Computed values

crystal; symmetry; system; method; remark; result; measured
Mo2C; -; (11-20) film, about 10 Å thick, with W for the outermost Mo; HSE06; -; DOS near EF (about ±0.2 eV) 0.521 states/eV per atom; -
Rb₂Mn₃Se₄; Ibam; neutral Rb self-interstitial, 36-atom supercell, referenced to the pure elements; PBEsol; not the ground state; ΔEf 0.62 eV; -
ordered Sn₀.₂Ge₀.₈S₀.₈Te₀.₂; R3m; (112̄0) surface, film 7.8 angstroms in thickness; HSE06; -; calculated band gap 1.28 eV; -
RuCo₃; P3̄m1; -; r²SCAN; -; formation enthalpy 0.10 eV/atom; -
Co₅Ni₂; -; (001)-oriented slab, approximately 11 Å thick, {210} in cubic notation, with iron replacing the outermost cobalt; r²SCAN; -; "DOS near EF (about ±0.2 eV) 0.834 states/eV per atom; near-EF spin polarization -64.08 %; maximum local spin moment 3.263 μB"; -
Rb₄IrO₄; C2/m; neutral O self-interstitial, calculated in a cell of 36 atoms; r2SCAN+rVV10; -; "net spin magnetisation per cell 12 μB; maximum local spin moment 1.347 μB"; -
BiSb₂GaSe₆; -; Zn on the Ga site in a sheet, substituted fraction x = 1/4; PBEsol; doubtful; E_vac − EF 5.45 eV; -
ordered InP₀.₅Sb₀.₅; P3m1; neutral In-on-P antisite (site 2 of 3), calculated in a cell of 36 atoms; r²SCAN; doubtful: the moment doesn't fit the electron count, so bands are partly filled on this k-mesh; "net spin magnetisation per cell 1.198 μB; maximum local spin moment 0.143 μB"; -
Si₂Te; Cmcm; -; rVV10; -; atomic volume 26.4 Å³/atom; -
RuCoPbO₆; P312; neutral O-site vacancy, 27-atom supercell, referenced to the pure elements; r²SCAN; doubtful; ΔEf 2.02 eV; -
GaS; R3̄m; -; B3PW91; -; "calculated maximum bandgap in the neighbourhood of the Fermi energy 2.882 eV; calculated E_LUMO − E_HOMO 2.882 eV"; GaS (3-layer polytype, R-3m): band gap 2.55 eV (film, room-temperature photoluminescence)
CdI2; P-3m1; sheet, 3 layers; HSE03; -; "calculated direct gap Eg,dir 3.292 eV; hole eff. mass (directional harmonic avg.) 0.769 m0"; CdI2 (P63mc): smallest direct gap 3.8 eV (at an unstated temperature, by optical reflectivity, on a single crystal)